Simulation summary

crystal	symmetry	system	method	remark	result	experiment
(101̄1)-oriented ilmenite sodium antimonate surface	R3̄, no. 148	4.5 Å film	PBE0@PBE	-	ionisation energy 8.14 eV	-
tetragonal LaC2	I4/mmm	(110) surface, 8.3 Å film	optB88-vdW	-	workfunction 2.47 eV	-
BiSbSe₂Te	P2/m, no. 10	freestanding sheet, 2 layers	PBE+D3(BJ)	-	mean nearest-neighbour distance 2.885 Å; thickness excluding van der Waals radii 16.91 Å; average layer-to-layer distance 9.651 Å	-
Zn₂NCl	P3m1, no. 156	-	DFT (LDA)	doubtful: it includes the strain energy of another functional's geometry	formation enthalpy -0.45 eV atom⁻¹	-
Ti8CN3	Cmmm	(100) surface, 7.0 Å film	PET-OMat-S (machine-learned potential)	-	surface energy γ 2.13 J/m^2	-
La3Ni2B2N3	I4/mmm	-	DFT-PBEsol	-	electronic density of states near the Fermi level (within about 0.2 eV) 0.379 states/eV per atom	-
Cr₂MoO₉	Cmmm, no. 65	-	PET-MAD-S 1.6 (machine-learned potential)	-	Hill shear modulus 108.7 GPa; VRH Young's modulus 270.0 GPa; highest Γ-point phonon frequency of the simulation cell 842.0 cm-1	-
GaAl₇As₈	P4̄m2, no. 115	point defect Pb_Al (site 3 of 3), 1 in 14	DFT-r2SCAN	-	calculated largest spacing between adjacent energy levels near the Fermi level 1.041 eV; calculated energy gap between occupied and unoccupied states 0.000 eV	-
TaIrO₄	Pmn2₁, no. 31	point defect La_Ta, 1 in 4	vdW-DF-cx	-	electronic density of states near the Fermi level (within about 0.4 eV) 0.269 states/eV per atom	-
SnSi4C5	I-4	-	DFT-r2SCAN	-	a-axis length 7.083 Å; c-axis length 4.496 Å	-
TaSiC₂	P6₃mc, no. 186	neutral point defect v_Si, 32-atom cell	DFT-PBEsol	-	mean outward relaxation of the nearest neighbours around the defect 0.178 Å; displacement d_max of the most displaced host atom 0.184 Å	-
bixbyite lutetium oxide	-	neutral point defect v_O, 40-atom cell, O-rich	DFT-PBEsol	doubtful	defect formation enthalpy ΔHf 6.56 eV	-
(112̄0)-oriented CdMgSSe surface	R3m, no. 160	6.2 Å film	DFT (LDA)	doubtful: it includes the strain energy of another functional's geometry	surface energy γ 0.58 J/m^2	-
Cd₅BeS₃Se₃	P3m1, no. 156	point defect P_S (site 1 of 3), 1 in 12	MACE-MPA-0 (machine-learned potential)	-	substitution energy E_sub 1.38 eV	-
Sc3AlN4	P2/c	-	DFT (LDA)	doubtful: it includes the strain energy of another functional's geometry	formation enthalpy -2.13 eV atom⁻¹	-
scheelite-type potassium pertechnetate	I4₁/a, no. 88	-	DFT-PBEsol	-	a-axis length 5.654 Å; c-axis length 12.59 Å; mass density 3.316 g cm⁻³; mean nearest-neighbour distance 1.890 Å; average bond length from K to its 8 closest atoms 2.813 Å	a = 5.647, c = 12.91 Å